At the DFT-PBE level, AgInTe2 (silver indium ditelluride) [P-4m2] shows a volume of 35.1 Å³ per atom. Experimentally, AgInTe2 (I-42d) has a volume of 33.02 Å³/atom (diffraction).

According to DFT-PBE, Ge5Si2C [P3m1] (uniaxial strain ∥ [11-20]: +3%, transverse dimensions constant) (remark: doubtful) has a density of states within about 0.2 eV of the Fermi level of 0.068 states/eV per atom.

According to DFT-PBEsol, Mo6PbS8 [R-3] ((0001) in-plane biaxial strain of +3%, no out-of-plane cell relaxation) (remark: doubtful) has a density of states within about 0.4 eV of the Fermi level of 0.501 states/eV per atom.

According to PBE+U, Ba2MnTeO6 [I4/mmm] has a net magnetic moment of 0.00 μB per atom.

According to DFT-r2SCAN, YSc2InN4 [P2/m] (+3.6% biaxial strain in the (001) plane) has a mean electron effective mass of 0.35 electron masses.

According to WC, TiWSi4 [Amm2] has a density of states within about 0.2 eV of the Fermi level of 0.565 states/eV per atom.

At the DFT-PBE level, LuIn3O6 [Cm] shows a mean electron effective mass of 0.22 electron masses.

According to DFT-PBE, Si (elemental silicon) [I-43m] has a static dielectric constant of 12.1. Measurements on Si (Fd-3m) find a static permittivity of 11.9 (bulk).

At the DFT-r2SCAN level, B2 MgAu [Pm-3m] shows a density of states within about 0.2 eV of the Fermi level of 0.258 states/eV per atom and a mean Fermi velocity of 13.66 10⁵ m/s.

According to DFT-PBEsol, GeSi2O6 [C2] ((001) in-plane biaxial strain of -4.5%, no out-of-plane cell relaxation) (remark: doubtful) has a hole mass (harmonic mean over directions) of 2.464 m_e.

According to DFT (LDA), PdFe2Pt4Ni5 [Pmm2] has a volume of 12.3 Å³ per atom.

At the DFT-r2SCAN level, anatase-type ZrO2 [I41/amd] (-1.5% uniaxial strain along [001]) shows a volume of 14.3 Å³ per atom. Experimentally, unstrained ZrO2 (P21/c) has a volume of 11.73 Å³/atom (298 K, diffraction).

According to DFT-PBEsol, HfWN2 [P-6m2] has a density of states within about 0.2 eV of the Fermi level of 0.184 states/eV per atom and a mean Fermi velocity of 2.836 10⁵ m/s.

According to MACE-MPA-0 (machine-learned potential), LuYAl2O6 [Imm2] has a formation energy of -3.45 eV per atom.

According to DFT-PBE, PbCaTi2O6 [Cmcm] has a formation energy of -2.72 eV per atom.

At the PBE+D3 level, post-perovskite gallia (remark: doubtful: it includes the strain energy of another functional's geometry) shows a formation energy of -1.64 eV per atom. In the lab, Ga2O3 (C2/m) shows a formation enthalpy of -1080 kJ/mol, or -2.24 eV/atom (298 K).